At the PBE level, PtFe [Pm-3m] (on the lattice of CoFe) shows a net magnetization of 1.46 μ_B/atom. Experimentally, unstrained PtFe (L1_0, P4/mmm) has a saturation moment per atom of 1.7 μB (approximate value, magnetometry).

According to PBEsol, Li2Mn3VO8 [R-3m] has a net magnetization of 0.64 μ_B/atom.

According to LDA, RbVF3 [P6_3/mmc] has a net magnetization of 0.59 μ_B/atom.

At the WC level, FeNiB2 [I-4m2] (+3.6% isotropic strain within the (100) plane) shows a net magnetization of 0.30 μ_B/atom.

According to PBEsol, HfCr2N3 [I4/mmm] has a net magnetization of 0.88 μ_B/atom.

According to mBJ, KMoIn2F6 [Fm-3m] has a net magnetization of 0.30 μ_B/atom.

According to PBE, MnSiO3 [R3c] (at 2.5 GPa) has a net magnetization of 1.00 μ_B/atom.

At the PBE level, B20 MnSi [P2_13] shows a net magnetization of 0.49 μ_B/atom. In experiments on MnSi (P213), the saturation moment per atom is 0.2 μB (magnetization measurement).

According to HSE06, double perovskite La2CrFeO6 [R-3] (under uniaxial strain of +3% in the [1-100] direction) has a net magnetization of 0.20 μ_B/atom.

At the PBE+D3(BJ) level, VSn2S6 [P-3m1] shows a net magnetization of 0.11 μ_B/atom.

According to HSE06, tetragonal SrRuO3 [I4/mcm] has a net magnetization of 0.40 μ_B/atom. In the lab, SrRuO3 (orthorhombic perovskite, Pnma) shows a saturation moment per atom of 0.32 μB (single crystal, magnetization).

At the PBEsol level, Cu5FeSe6 [P3m1] (+3% isotropic strain within the (0001) plane) shows a net magnetization of 0.23 μ_B/atom.